Calculated properties

Crystal  Space group  System  Functional  Remark  Highest zone-center phonon [cm-1]  experiment
O$_5$TiW  Pm  -  PET-MAD-S 1.6 (machine-learned potential)  without LO-TO splitting  960  -
anti-Ruddlesden–Popper Ca4As2O  I4/mmm  +1% uniaxial strain along [001]  MACE-MPA-0 (machine-learned potential)  without LO-TO splitting  403  -
CoFe$_3$NiPd  P4mm  -  EAM (force field)  doubtful: it relaxed to a cell whose proportions differ from the given one's by over 8%; without LO-TO splitting  274  -
AgBr$_6$Cs$_2$Y  Fm-3m  -  r2SCAN+SOC  without LO-TO splitting  193  -
CdHgSe2  P3m1  -0.75% uniaxial strain along [1-100]  Stillinger-Weber (force field)  without LO-TO splitting  250  -
SnGe2Si2  Cm  -  SevenNet-0 (machine-learned potential)  without LO-TO splitting  394  -
MgCdZn2O4  Pmm2  -3% biaxial strain in the (100) plane, other dimensions held  LDA  without LO-TO splitting  628  -
TlGeBrI2  Cm  -  PBE  without LO-TO splitting  174  -
Pb2ZrTiO6  Pmm2  -  PBEsol  without LO-TO splitting  714  -
2H-AlCuO$_2$  P6$_3$/mmc  -2.4% equibiaxial strain in (0001)  r²SCAN  without LO-TO splitting  894  unstrained AlCuO2 (rhombohedral delafossite, R-3m): highest zone-centre phonon 767.2 cm⁻¹ (Raman spectroscopy)
O$_6$SrTaYZn  F-43m  -  MACE-MPA-0 (machine-learned potential)  without LO-TO splitting  855  -
rocksalt CNb  Fm-3m  +2.25% equibiaxial strain in (001)  LDA  without LO-TO splitting  568  unstrained CNb (Fm-3m): zone-centre TO phonon 17 THz (zone-centre optical mode, TO and LO not distinguished)